| Crystal | Space group | Method | Result | lab value |
|---|---|---|---|---|
| As1 Mg1 Na1 | P4/nmm | r²SCANh | calculated E$_{gap}$ 2.13 eV | - |
| O4 Pd3 Pr1 | Pm$\bar{3}$n | DFT-PBE | enthalpy of formation -1.29 eV per atom | - |
| S1 Se1 U1 | Pnma | DFT-PBE | total magnetic moment per atom 0.67 μ_B/atom | net moment 0.363 μB/atom (at 2 K, by SQUID magnetometry, on a single crystal) |
| F3 K1 V1 | I4/mcm | DFT-HSE06 | average altermagnetic spin splitting (HSE06) 0.000 eV | - |
| Hf2 Ir5 Os1 | I4/mmm | DFT-r2SCAN | total magnetic moment per atom 0.00 μ_B/atom | - |
| As1 La3 Mn1 O3 Te1 | P4/nmm | DFT-r2SCAN | density ρ 6.34 g/cm^3; cohesive energy E$_c$ 6.00 eV per atom | - |
| Ag1 Ge2 Pd1 Y1 | I$\bar{4}$m2 | DFT-r2SCAN | density ρ 7.93 g/cm^3; E$_{hull}$ (compound itself excluded from the hull) 34 meV atom⁻¹; cohesive energy E$_c$ 4.38 eV per atom; density of states at the Fermi level 0.30 per eV per atom | - |
| F6 Li1 V1 | Fm$\bar{3}$m | DFT-PBE | enthalpy of formation -2.84 eV per atom | - |